DFT results

r2SCAN+rVV10 predicts that Cs6SBr4 (R-3c) has a volume of 44.6 Å³/atom.
r2SCAN+U gives V(PO4)Cl (C2/c) a volume of 13.7 Å³/atom.
r2SCAN+rVV10 gives C24H34Cl2N4NiO4P2S4 (P-1) a volume of 10.7 Å³/atom.
DFT-r2SCAN predicts that La2Mg5 (Ibam) has a volume of 28.5 Å³/atom.
DFT-r2SCAN gives GdOF (P4/nmm) a volume of 14.0 Å³/atom.
DFT-r2SCAN predicts that Ca3Pd7Ga2 (R-3m) has a volume of 18.4 Å³/atom.
DFT-r2SCAN predicts that Zr3FeCo8 (R3m) has a volume of 13.4 Å³/atom.
DFT-r2SCAN predicts that EuAgTiO4 (Pbcm) has a volume of 12.8 Å³/atom. As measured, it has a volume of 12.78 Å³/atom (diffraction).